monoclinic ordered Mg0.8Zn0.2O (C2/m), Ag_Mg (site 1 of 2), 1 of 12 replaced by r2SCAN => lattice constant a 9.927 Å, lattice constant b 2.985 Å, lattice constant c 7.368 Å, mean distance from the doped site to its 6 nearest neighbours 2.251 Å, change in volume per atom 2.743 %
tetragonal Gd1 Na1 O2 (I4_1/amd) by PBE => lattice constant a 4.680 Å, lattice constant c 10.62 Å, density 6.059 g/cm³, mean distance to the nearest neighbour 2.343 Å, shortest distance between two atoms 2.337 Å [measured: a = 4.661, c = 10.519 Å (diffraction)]
monoclinic Ge3 Ti2 Zn3 (C2/m) by PBEsol => lattice constant a 9.392 Å, lattice constant b 3.731 Å, lattice constant c 7.462 Å, β of the conventional cell 112.4 °
tetragonal Hf1 O4 Sn1 (P-42_1m), In_Hf, 1 of 4 replaced by PBEsol => lattice constant a 4.818 Å, lattice constant c 6.460 Å, mean distance from the doped site to its 6 nearest neighbours 2.151 Å, change in volume per atom 1.090 %
orthorhombic ordered Hf0.75Ti0.25O2 (Immm) by LDA => lattice constant a 6.247 Å, lattice constant b 6.690 Å, lattice constant c 6.691 Å, density 8.449 g/cm³, mean distance to the nearest neighbour 1.995 Å, shortest distance between two atoms 1.956 Å
S3 Se3 Sn2 Ta1, Te_S (site 1 of 3) in a sheet, 1 of 9 replaced by PBE => lattice constant a 3.694 Å, lattice constant b 20.24 Å, height between the outermost atoms 3.349 Å, mean distance from the doped site to its 3 nearest neighbours 2.936 Å, change in area per atom 1.962 %
beta-cristobalite silica (I-42d), Ga_Si, biaxial ε_∥ = +1% on (001), doping level 1/8 by PBE => lattice constant a 5.092 Å, lattice constant c 7.573 Å, mean distance from the doped site to its 4 nearest neighbours 1.826 Å, change in volume per atom 3.235 %
trigonal ordered GaP0.25As0.5Sb0.25 (P3m1), C_P, 1 of 4 replaced by PBEsol => lattice constant a 3.968 Å, lattice constant c 13.29 Å, mean distance from the doped site to its 4 nearest neighbours 2.072 Å, change in volume per atom -3.471 %
tetragonal magnesium sulfide (P4_2/mnm) by LDA => lattice constant a 6.732 Å, lattice constant c 4.036 Å, density 2.047 g/cm³, mean distance to the nearest neighbour 2.405 Å, mean distance from S to its 4 nearest neighbours 2.424 Å [measured: MgS (cubic, Fm-3m): density = 2.68 g/cm³ (theoretical density)]
HfZrS4 (P21/m) by PBEsol => lattice constant a 6.498 Å, lattice constant b 3.751 Å, lattice constant c 10.06 Å
C15b MgCu4Sn, Zn_Cu, 1 of 16 replaced by PBEsol => lattice constant a 6.988 Å, mean distance from the doped site to its 6 nearest neighbours 2.465 Å, change in volume per atom 0.763 %
Zn2SnSiO6 (R3) by PBE => lattice constant a 5.135 Å, lattice constant c 13.95 Å